Calculations on a neutral Hf antisite on the vanadium site (Hf_V) (site 2 of 3) in HfNb2V3N6 (space group P3m1) (48-atom supercell, referenced to the pure elements) with SevenNet-l3i5 (machine-learned potential) yield a formation energy of -1.95 eV.

With PBEsol+SOC, we obtain for a Cu-on-W substitution (Cu_W) in scheelite-type BaWO4 (Cu doping level: 25%) a net spin moment of the cell of 4.983 μB, a largest spin moment on one atom of 1.070 μB and a largest orbital moment on one atom, in size of 0.052 μB.

With r2SCAN, we obtain for Cd substituting for In (next to 6 Cu) in CoCuIn2 (space group P6/mmm) (1 in 18) a lattice constant a of 5.248 Å, a lattice constant c of 9.005 Å, a mean distance from the doped site to its 6 nearest neighbours of 2.629 Å and a change in volume per atom of -0.210 %.

With r2SCAN, we obtain for ordered CuCNSe0.75S0.25 (space group R3m) a formation energy of 0.20 eV per atom.

Calculations on a neutral vacant Ga site (Va_Ga) (4-fold site) in BaPtGa3 (space group I4mm) (supercell size: 25 atoms) with r2SCAN yield a density of states within about 0.4 eV of the Fermi level of 0.478 states/eV per atom.

Calculations on a neutral S antisite on the Te site (S_Te) in MoSTe (space group P-6m2) (54-atom supercell, referenced to the pure elements) with rVV10 yield a formation energy of -1.48 eV.

Calculations on the (110) facet of YHf4Ru5 (space group P4/mmm) (6.9 Å thick layer) with HSE03 (remark: doubtful: it includes the strain energy of another functional's geometry) yield a surface energy of 2.49 J/m².

With HSE06, we obtain for the (010) facet of ordered Ba0.2Sr0.8O (space group C2/m) (3.7 Å thick layer) a mean distance to the nearest neighbour of 2.295 Å, a distance between the film's outermost nuclei of 2.248 Å and a shortest distance between two atoms of 2.279 Å.

With vdW-DF-C09, we obtain for a Ni-on-Al substitution (Ni_Al) in chalcopyrite CuAlTe2 (Ni doping level: 10%) (remark: doubtful: the moment doesn't fit the electron count, so bands are partly filled on this k-mesh) a computed widest gap near the Fermi level of 1.004 eV and a computed gap between filled and empty levels of 0.000 eV. In the lab, undoped CuAlTe2 (I-42d) shows a band gap of 2.06 eV.

With SevenNet-0 (machine-learned potential), we obtain for ordered Hf0.5Ti0.5Pd2O6 (space group C2/m) a volume of 11.3 Å³ per atom.

Calculations on a neutral Zn antisite on the In site (Zn_In) in Hf4ZnInN2 (space group P-6m2) (32-atom supercell, referenced to the pure elements) with MACE-MPA-0 (machine-learned potential) yield a formation energy of 0.06 eV.

With SevenNet-l3i5 (machine-learned potential), we obtain for a Sn-on-Cu substitution (Sn_Cu) (site 2 of 3) in Sr4Cu3Ga (space group Pmm2) (1 of 12 replaced) a substitution energy of -1.25 eV.

Calculations on Hf2MoPd (space group P4/mmm) with PBEsol yield a formation energy of -0.45 eV per atom.

Calculations on a Cd-on-In substitution (Cd_In) (site 1 of 2) in Y9In3O2 (space group P-3m1) (1 of 6 replaced) with LDA yield a density of states within about 0.4 eV of the Fermi level of 0.778 states/eV per atom.

Calculations on the (010) facet of Ga2AlB2P5 (space group Cm) (7.1 Å thick layer) with r2SCAN yield a computed band gap of 1.19 eV.

With r2SCAN, we obtain for the (100) facet of NiSbAs (space group Pmn2_1) (9.3 Å thick layer) a computed band gap of 0.00 eV.

With HISS, we obtain for the (001) facet of FePt2 (space group I4_1/amd) (17.2 Å thick layer) a work function of 5.05 eV.

With LDA, we obtain for LaH2I (space group P-3m1) (remark: doubtful: it includes the strain energy of another functional's geometry) a formation energy of -1.19 eV per atom.

Calculations on a neutral Rh vacancy (site 3 of 3) in RuRh2Ga3 (space group P-3m1) (36-atom cell, from the pure elements) with PET-MAD-S 1.6 (machine-learned potential) yield a formation energy of 1.65 eV.

Calculations on the (100) surface of Hf4TiN5 (space group I4/m) (10.6 Å film) with PET-OMAD-S (machine-learned potential) yield a surface energy of 2.01 J/m².

Calculations on the (001) facet of orthorhombic perovskite YGaO3 (7.9 Å thick layer) with HSE03+SOC yield an ionization energy of 6.93 eV.

With PET-OMat-S (machine-learned potential), we obtain for a neutral vacant Bi site (Va_Bi) in BiGaO3 (space group Cm) (30-atom supercell, referenced to the pure elements) a formation energy of 5.85 eV.

Calculations on a Ti-on-Sc substitution (Ti_Sc) in ScFe2CP (space group Cmcm) (1 of 6 replaced) with PBEsol yield a substitution energy of 0.90 eV.

Calculations on the (10-10) facet of AgAl5 (space group P-3m1) (5.0 Å thick layer) with HSE06 yield a density of states within about 0.2 eV of the Fermi level of 0.330 states/eV per atom.